β-Ba3Ge4 (P42/mnm): calculated and measured properties

Volume: calculated: r2SCAN meta-GGA 32.33 Å³/atom | experiment: 31.93 Å³/atom (diffraction)